tetragonal In₂Sr₃O₅Se [P4/mmm, No. 123], on the lattice of Ba3In2O5Se / r²SCAN (remark: without LO-TO splitting) / highest zone-center phonon 654 cm⁻¹
tetragonal ZrO (zirconium(II) oxide) [P4/nmm, No. 129] / r²SCAN (remark: without LO-TO splitting) / highest zone-center phonon 490 cm⁻¹
wurtzite GaP [P63mc], +1.5% biaxial strain in the (10-10) plane / r²SCAN+D3(BJ)-ATM (remark: without LO-TO splitting) / highest zone-center phonon 366 cm⁻¹; vs observed: unstrained GaP (zinc blende, F-43m): highest zone-centre phonon = 367 cm⁻¹ (Raman spectroscopy)
tetragonal Al₆P₅As [P4̄m2, No. 115] / PET-OMAD-S (machine-learned potential) (remark: without LO-TO splitting) / highest zone-center phonon 472 cm⁻¹
CdSnCl6 [R-3] / LDA (remark: without LO-TO splitting) / highest zone-center phonon 301 cm⁻¹
GeSe2 [P41212] / r²SCAN (remark: without LO-TO splitting) / highest zone-center phonon 308 cm⁻¹
Li2RaPbSe4 [I-42m] / r²SCAN (remark: without LO-TO splitting) / highest zone-center phonon 277 cm⁻¹
ScIr2In [Fm-3m] / r²SCAN (remark: without LO-TO splitting) / highest zone-center phonon 257 cm⁻¹
MAX-phase InZr₂N, +1.5% uniaxial strain along [0001], other dimensions held / PET-OMat-S (machine-learned potential) (remark: without LO-TO splitting) / highest zone-center phonon 496 cm⁻¹
Ir2Ni4In2BC [I4/mmm] / HSE (remark: without LO-TO splitting) / highest zone-center phonon 886 cm⁻¹
orthorhombic Ti-Nb-Al compound Ti₂NbAl₂ [Amm2, No. 38] / GGA-PBEsol (remark: without LO-TO splitting) / highest zone-center phonon 298 cm⁻¹
orthorhombic WN (tungsten mononitride) [Pnma, No. 62] / PET-OMAD-S (machine-learned potential) (remark: without LO-TO splitting) / highest zone-center phonon 643 cm⁻¹
tetragonal Ba-In-Ga compound BaIn₂Ga₂ [I4/mmm, No. 139], +1.2% biaxial strain in the (110) plane / GGA-PBEsol (remark: without LO-TO splitting) / highest zone-center phonon 205 cm⁻¹
tetragonal Ta-Mo compound TaMo₃ [P4/mmm, No. 123] / r²SCAN (remark: without LO-TO splitting) / highest zone-center phonon 258 cm⁻¹
tetragonal MnAlSi (manganese aluminum silicide) [I4mm, No. 107] / r²SCAN (remark: without LO-TO splitting) / highest zone-center phonon 512 cm⁻¹
Ge4SSeTe2 [R3m], -0.5% biaxial strain in the (0001) plane / GGA-PBEsol (remark: without LO-TO splitting) / highest zone-center phonon 226 cm⁻¹
CdHgSe2 [P-4m2], at 8 GPa / PET-OMAD-S (machine-learned potential) (remark: without LO-TO splitting) / highest zone-center phonon 227 cm⁻¹
SiC [C2/m], -3.6% uniaxial strain along [100] / HSE (remark: without LO-TO splitting) / highest zone-center phonon 1056 cm⁻¹; vs observed: unstrained SiC (3C (zinc blende), F-43m): highest zone-centre phonon = 797.5 cm⁻¹ (292 K, FTIR reflectance)
tetragonal Ca-Pt-Li compound CaPtLi₂ [P4/mmm, No. 123], on the lattice of CaPtAu2 / GGA-PBEsol (remark: without LO-TO splitting) / highest zone-center phonon 424 cm⁻¹
PdO2F [C2221] / HSE (remark: without LO-TO splitting) / highest zone-center phonon 1167 cm⁻¹
rhombohedral Ga₃In₄P₂As₅ [R3m, No. 160] / GGA-PBEsol (remark: without LO-TO splitting) / highest zone-center phonon 323 cm⁻¹
rhombohedral Sn₂Pb₃S₄Se [R3m, No. 160], +0.8% biaxial strain in the (0001) plane / r²SCAN (remark: without LO-TO splitting) / highest zone-center phonon 231 cm⁻¹
tetragonal Zr₄Hf₃TiGe₄ (zirconium hafnium titanium germanide) [I4̄2m, No. 121], on the lattice of Zr4TiNb3Ge4 / PET-MAD-S 1.6 (machine-learned potential) (remark: without LO-TO splitting) / highest zone-center phonon 293 cm⁻¹
tetragonal Cu₂MgSiS₄ [I4̄2m, No. 121], +2.25% biaxial strain in the (001) plane, other dimensions held / GGA-PBEsol (remark: without LO-TO splitting) / highest zone-center phonon 472 cm⁻¹
rhombohedral In₂SiO [R3̄m, No. 166] / r²SCAN (remark: without LO-TO splitting) / highest zone-center phonon 495 cm⁻¹
orthorhombic Nb-Ti-Mo compound NbTiMo₄ [Cmm2, No. 35] / GGA-PBEsol (remark: without LO-TO splitting) / highest zone-center phonon 258 cm⁻¹
RuPt [P4/nmm] / PET-OMAD-S (machine-learned potential) (remark: without LO-TO splitting) / highest zone-center phonon 243 cm⁻¹
tetragonal Ga₂ZnSiP₄ [I4̄2m, No. 121] / B3LYP+SOC (remark: without LO-TO splitting) / highest zone-center phonon 459 cm⁻¹
tetragonal Li₃InAl₂S₆ (lithium indium aluminum sulfide) [I4̄, No. 82], on the lattice of Li3InAl2Se6 / r²SCAN (remark: without LO-TO splitting) / highest zone-center phonon 442 cm⁻¹
YPdP [P63/mmc], +1% biaxial strain in the (0001) plane / HISS (remark: without LO-TO splitting) / highest zone-center phonon 296 cm⁻¹
rhombohedral CdHgZn₂S₄ (cadmium mercury zinc sulfide) [R3m, No. 160], -4.5% uniaxial strain along [11-20], other dimensions held / r²SCAN (remark: without LO-TO splitting) / highest zone-center phonon 353 cm⁻¹
B2Al3P2As3 [R3m] / r²SCAN (remark: without LO-TO splitting) / highest zone-center phonon 743 cm⁻¹